Simulation summary

| formula | symmetry | case | functional | remark | maximum zone-center phonon frequency (no LO-TO splitting) [cm⁻¹] | measured |
|---|---|---|---|---|---|---|
| LaNi2Ga2 | I4/mmm | on the lattice of LaAg2Ga2 | DFT (PBEsol) | without LO-TO splitting | 206 | - |
| NbMoSeTe3 | P3m1 | -3% biaxial strain in the (0001) plane | r2SCAN+rVV10 | without LO-TO splitting | 297 | - |
| BeZn5SSe5 | Pm | - | r2SCAN meta-GGA | without LO-TO splitting | 473 | - |
| V4Co4SiGe3 | P-43m | at 4 GPa | r2SCAN meta-GGA | without LO-TO splitting | 398 | - |
| HgZn3S3Se | R3m | - | B3LYP | without LO-TO splitting | 321 | - |
| ordered Ba0.5Ca0.5As | P-6m2 | +2% uniaxial strain along [1-100], other dimensions held | SG4 | without LO-TO splitting | 220 | - |
| VRh | Cmmm | +4.5% biaxial strain in the (100) plane | vdW-DF | without LO-TO splitting | 287 | - |
| Ba3SrTa2S9 | P-3m1 | - | MACE-MPA-0 (machine-learned potential) | without LO-TO splitting | 432 | - |
| ZnB2O4 | C2/c | - | PBEsol+U | without LO-TO splitting | 1125 | - |
| BiRhI6 | C2 | -1.5% uniaxial strain along [100] | SevenNet-l3i5+D3(BJ) (machine-learned potential) | without LO-TO splitting | 164 | - |
| BeHg4S4Se | R3m | - | r2SCAN meta-GGA | doubtful: differences from other cells or methods may come from unequal k-meshes, smearings or other settings; without LO-TO splitting | 602 | - |
| Cs3F2I | P-3m1 | - | DFT (PBEsol) | without LO-TO splitting | 190 | - |
| VWS2Te2 | P-6m2 | - | rVV10 | without LO-TO splitting | 346 | - |
| Na2Cu2ZrSe4 | C2/m | - | SevenNet-0 (machine-learned potential) | without LO-TO splitting | 188 | - |
| CuRh2Pt | I4/mmm | - | MACE-MPA-0 (machine-learned potential) | without LO-TO splitting | 194 | - |
| ZrTiAg | I4mm | +1% uniaxial strain along [100] | PET-OMat-S (machine-learned potential) | without LO-TO splitting | 248 | - |
| cubic perovskite SrFeO3 | Pm-3m | -3% biaxial strain in the (110) plane | r2SCAN meta-GGA | without LO-TO splitting | 630 | unstrained SrFeO3 (cubic perovskite, Pm-3m): highest zone-centre phonon 559 cm⁻¹ (300 K, far-infrared ellipsometry) |
| LaCoNiAs2 | I-4m2 | - | MACE-MPA-0 (machine-learned potential) | without LO-TO splitting | 231 | - |
| Sc2H2ClBr3 | P3m1 | - | HSE06+D3 | without LO-TO splitting | 1129 | - |
| AgCu | P63/mmc | - | BEEF-vdW | without LO-TO splitting | 243 | - |
| CdZn3Se2Te2 | P3m1 | - | DFT (PBEsol) | without LO-TO splitting | 222 | - |
| skippenite (Bi2Se2Te) | - | -0.75% biaxial strain in the (0001) plane | rVV10 | without LO-TO splitting | 161 | unstrained Bi2Se2Te (rhombohedral tetradymite-type, R-3m): highest zone-centre phonon 159 cm⁻¹ (300 K, polarised micro-Raman) |
| In4Al2AsPSb4 | C2 | at 2 GPa | HSE06 hybrid DFT | without LO-TO splitting | 360 | - |
| Pt2NiGa | P4/mmm | +2.25% shear strain between [001] and [100] | r2SCAN meta-GGA | without LO-TO splitting | 232 | - |